Calculated properties

| Compound | Space group | System | Theory | Remark | Result | experiment |
|---|---|---|---|---|---|---|
| Ta4AlC3 | P63/mmc, #194 | Pd_{Ta} center (6-fold site), 3.12% Pd-doped | GGA-PBEsol | - | density of electronic states g(E) within roughly 0.4 eV on either side of the Fermi level 0.309 states/eV per atom | - |
| Ca2Rh4InGa3 | C222 | La substituting for Ca, 1 in 6 | r²SCAN+SOC | doubtful: it includes the strain energy of another functional's geometry | ΔE_sub -0.73 eV | - |
| MgCd5Hg2Te8 | Pm | - | AM05 | - | density of electronic states g(E) within roughly 0.4 eV on either side of the Fermi level 0.393 states/eV per atom | - |
| Ni7Ag2 | P-31m, #162 | neutral Ni_{Ag} center, 27 atoms/cell | GGA-PBEsol | - | average outward displacement of the defect's nearest neighbors -0.048 Å; largest displacement of a host atom 0.053 Å | - |
| BaCa2Zn11 | Immm | - | SG4 | - | volume 18.5 A^3/atom | - |
| Cs2MoF6 | P-3m1, #164 | Ba_{Cs} center, substituted fraction x = 1/6 | r²SCAN | doubtful: the cell's symmetry or starting geometry may have kept it from a lower structure | maximum local spin moment 1.479 μ_B | - |
| HNiOCl | Cm, #8 | Au_{Ni} center, substituted fraction x = 1/9 | HISS | doubtful | calculated largest gap near E_F 2.893 eV | - |
| ordered Sn0.4Si0.1Ge0.5 | Cm, #8 | Bi_{Sn} center (site 2 of 4), substituted fraction x = 1/12 | r²SCAN | - | unit-cell parameter a 14.15 Å; lattice parameter b 4.278 Å; lattice parameter c 10.46 Å; average bond length at the dopant site (4 nearest neighbors) 2.766 Å; ΔV/V (per-atom volumes) 1.513 % | - |
| Ga13Si2Al5B5As25 | Cm, #8 | pair arrangement: intermediate | GGA-PBEsol | - | unit-cell parameter a 12.76 Å; lattice parameter b 19.39 Å; lattice parameter c 9.496 Å; shortest Si–Si distance 5.278 Å | - |
| A15 Nb3Si | - | Cr_{Si} center, substituted fraction x = 1/8 | GGA-PBEsol | - | density of electronic states g(E) within roughly 0.4 eV on either side of the Fermi level 0.949 states/eV per atom | - |
| perovskite YVO3(001) surface | Pnma, #62 | 5.2 Å thin film | GGA-PBEsol | - | surface energy per unit area 1.50 J/m² | - |
| La2AlSi | Pmc21, #26 | - | HSEsol | - | density of electronic states g(E) within roughly 0.4 eV on either side of the Fermi level 0.711 states/eV per atom | - |
| KLiS(11-20) surface | P63/mmc, #194 | 4.2 Å thin film | BEEF-vdW | - | calculated band-gap energy 1.78 eV | - |
| Cd2Zn3S2Se3(100) surface | Imm2, #44 | 4.0 Å thin film | BEEF-vdW | - | ionization potential (IP) 5.90 eV | - |
| YAlSi2 | P-3m1, #164 | neutral V_{Si} center (4-fold site), 32-site supercell, all Δμ = 0 relative to the elemental phases | WC | doubtful: it includes the strain energy of another functional's geometry | formation enthalpy 1.44 eV | - |
| Cs2IrCl4Br2 | I4/mmm, #139 | - | r²SCAN | - | unit-cell parameter a 7.570 Å; lattice parameter c 9.906 Å | - |
| BaYCu2Ge2 | P-3m1, #164 | neutral V_{Ba} center, 24 atoms/cell | HLE17 | - | density of electronic states g(E) within roughly 0.4 eV on either side of the Fermi level 0.505 states/eV per atom | - |
| Rh2Cu2Zn3 | R-3m, #166 | Ru_{Rh} center, 12.5% Ru-doped | r²SCAN | - | unit-cell parameter a 4.153 Å; lattice parameter c 18.14 Å; average bond length at the dopant site (14 nearest neighbors) 2.737 Å; ΔV/V (per-atom volumes) 0.080 % | - |
| Ga2AlN3 | P-4m2, #115 | neutral V_{N} center (site 2 of 3), 48 atoms/cell | HSE | - | calculated E_LUMO − E_HOMO 0.000 eV | - |
| InSbSeTe2 | - | neutral V_{Te} center (next to 3 In) in a sheet, 35 atoms/cell | HSE | - | calculated largest gap near E_F 0.962 eV; calculated E_LUMO − E_HOMO 0.173 eV | - |
| MgMn2Cl6 | C2/m, #12 | neutral V_{Cl} center (next to 3 Mn), 36 atoms/cell | DD-r²SCANH | not the ground state; doubtful | calculated largest gap near E_F 3.278 eV | - |
| Ni3Sb(100) surface | I4/mmm, #139 | 3.7 Å thin film | r²SCAN | - | calculated band-gap energy 0.00 eV | - |
| SrIrZnO5 | C2/c, #15 | Cd_{Zn} center, substituted fraction x = 1/4 | BEEF-vdW | doubtful: it includes the strain energy of another functional's geometry | ΔE_sub 1.34 eV | - |
| In3AsSSe2(100) surface | Pmn21, #31 | 6.2 Å thin film | HSE | - | E_vac − E_CBM 4.22 eV | - |
| WMoRuNi | Pmmm, #47 | - | r²SCAN+rVV10 | - | density of electronic states g(E) within roughly 0.4 eV on either side of the Fermi level 0.597 states/eV per atom | - |
| niobia (Nb2O5) | C2/m, #12 | Co_{Nb} center, 25% Co-doped | vdW-DF-cx | - | net spin magnetization integrated over the cell 2 μ_B; maximum local spin moment 1.069 μ_B | - |
| YNb2B6(10-10) surface | P6/mmm, #191 | 14.1 Å thin film | HISS | doubtful: it includes the strain energy of another functional's geometry | surface energy per unit area 4.09 J/m² | - |
| Fr2KAgF6 | Fm-3m, #225 | neutral F_{i} center, 30-site supercell, all Δμ = 0 relative to the elemental phases | HSE | doubtful: it includes the strain energy of another functional's geometry | formation enthalpy -0.78 eV | - |
| barium disulfide (BaS2) | C2/c, #15 | - | TASK | - | calculated band-gap energy 2.18 eV | BaS2 (C2/c): band gap 2.7 eV (film, 295 K, optical transmission) |
| ordered InP0.75As0.25(11-20) surface | P3m1, #156 | 4.2 Å thin film | GGA-PBEsol | - | surface energy per unit area 0.50 J/m² | - |
| Fe9Al2In10 | C2, #5 | - | HSE03 | doubtful: it includes the strain energy of another functional's geometry | enthalpy of mixing ΔH_mix from the C2/m end members Fe3Al4 and Fe3In4 20.57 meV/atom | - |
| Mo4Cr9 | R-3m, #166 | - | r²SCAN | - | formation energy per atom 0.32 eV/atom | - |